[r2SCAN+rVV10] CsRbAgNbS₄ in C2/c, (010) surface, against: InP (remark: about 0.4 eV more on a face of like energy): VBM depth below vacuum (semi-local functional) = 4.67 eV, semilocal electron affinity χ = E_vac − E_C = 2.18 eV
[r2SCAN meta-GGA] Zr₃N₄ (zirconium(IV) nitride) in R-3m, (0001) surface: E_surf = 0.88 J/m^2
[r2SCAN meta-GGA] LiCa₂ICl₄ in P-1, (001) surface: IP = 7.53 eV
[HSE06 hybrid DFT] Zn2Ni3O8 in C2/m: calculated minimum direct band gap = 2.42 eV, mass density = 5.74 g/cc, ΔE vs. competing phases = 195 meV atom⁻¹
[G0W0 with spin-orbit coupling] Ba3V6O17(O2) in P1: calculated energy gap = 3.94 eV
[HSE06 hybrid DFT] ordered Cs₂Mg₁.₅Cd₁.₅Te₄ in I222: calculated minimum direct band gap = 2.92 eV, calculated E_gap with SO coupling = 2.66 eV
[a learned potential, on slabs that it relaxed and DFT didn't] palmierite-type strontium orthovanadate: average surface energy of the equilibrium crystal shape from slabs relaxed with a machine-learned potential rather than DFT = 0.80 J/m^2, surface area share of the dominant form in the equilibrium morphology (slabs relaxed by ML potential, not DFT) = 48 %, Wulff shape flatness (MLIP-relaxed slabs, no DFT relaxation) = 1.09, Wulff shape elongation (MLIP-relaxed slabs, no DFT relaxation) = 1, sphericity of the equilibrium crystal shape from slabs relaxed with a machine-learning potential rather than DFT = 0.94
[r2SCAN meta-GGA] Cu₂MoO₄ in P4/nbm: mass density = 5.08 g/cc, ΔE vs. competing phases = 88 meV atom⁻¹, E_coh = 4.87 eV/atom
[r2SCAN meta-GGA] CsIr₂Al₉ in I4₁/amd, H interstitial: single-atom hydrogen binding energy in the host = -0.09 eV, relaxation volume of one H interstitial = 5.3 Å³, change in total magnetic moment of the cell on adding one H atom = 0.00 μB
[r2SCAN+U+rVV10] Cs₂W₂O₇ (cesium ditungstate) in P-1: E_form = -2.31 eV/atom
[r2SCAN+rVV10] NaSiSe2 in P-1, (100) surface: E_surf = 0.31 J/m^2
[the study of a defect (r2SCAN, against HSE06's band edges)] PbBr₂ (lead bromide) in Pca2₁, Se at the Br position: energy of formation of the defect with the Fermi energy at the gap centre, in the growth limit that favours it = 0.44 eV
[r2SCAN+U+rVV10] ordered W₀.₆Mo₀.₄O₃ in Pnma: E_form = -2.06 eV/atom
[r2SCAN meta-GGA] GaAl4N5 in I-4, (120) surface: IP = 5.77 eV
[r2SCAN+rVV10] HfGeSe3 in R-3, (01-12) surface: E_surf = 0.43 J/m^2
[r2SCAN meta-GGA] Ge5O(AsO4)6 in R-3, interstitial Cu (remark: may include the filling of a band): single-atom copper binding energy in the host = -2.34 eV
[r2SCAN meta-GGA] Ca₂ScOsO₆ in P2₁/c: volume per atom = 11.9 Å³/atom
[BEEF-vdW, on RPBE's structures] ScTa₂C₃ in C2/m, (131) surface: energy of adsorption E_ad of hydrogen at the BEEF-vdW level = -0.18 eV
[r2SCAN+rVV10] Y5Ta2O12 in C2/m: bulk elastic modulus = 168 GPa
[r2SCAN meta-GGA] KTaB₂O₆ in Pna2₁: E_form = -2.77 eV/atom
[r2SCAN+rVV10] PtRuP₈F₂₄ in R3m, (01-11) surface (remark: perhaps lowered by a distortion): E_surf = 0.11 J/m^2
[evGW0] HfS₂ (hafnium disulfide) in P6₃mc: calculated energy gap = 2.57 eV; vs measured: HfS2 (1T, CdI2-type, P-3m1): band gap = 1.99 eV (300 K, optical absorption)
[r2SCAN meta-GGA] Sc₃NiPd₂ in P4/mmm: mass density = 6.57 g/cc, ΔE vs. competing phases = 4 meV atom⁻¹, E_coh = 4.91 eV/atom, density of states at the Fermi level = 0.59 per eV per atom
[r2SCAN+U] NiAl2SiO6 in R3, (10-14) surface (remark: may be polar): E_surf = 1.68 J/m^2
[r2SCAN+rVV10] Ba₂(PO₄)I in P2₁/c: volume per atom = 21.9 Å³/atom
[r2SCAN meta-GGA] YFe4P12 in Im-3: modulus of rigidity = 127 GPa, modulus of elasticity in tension = 303 GPa
[r2SCAN+rVV10] In₃OTe in Pm-3m: bulk elastic modulus = 50 GPa
[r2SCAN meta-GGA] BaSi2O5 in P3121: bulk elastic modulus = 76 GPa
[r2SCAN, harmonic] Pt₂Ti₉N₈ in R-3m: frequency of the lowest-lying optic mode at the Brillouin-zone centre (r²SCAN, imaginary taken as negative) = 42 cm^-1, highest Γ-point phonon frequency without LO-TO splitting (r2SCAN) = 601 cm^-1, DFT (r2SCAN) frequency of the lowest-lying period-doubling lattice mode (imaginary taken as negative) = 25 cm^-1, softest unstable phonon frequency calculated with the r2SCAN functional (negative, or 0 if there is none) = 0 cm^-1, maximum phonon frequency (r2SCAN) = 608 cm^-1, ⟨ω_ph⟩ (r2SCAN) = 360 cm^-1
[r2SCAN meta-GGA] ThOs2P2 in P4/nmm, (110) surface: E_surf = 1.71 J/m^2
[HSE06 hybrid DFT] Mg₄Ni₃Ga₂O₁₀ in C2: magnetization M = 0.00 Bohr magnetons per atom
[r2SCAN+D4] YGeAsTe in R3m: E_form = -0.86 eV/atom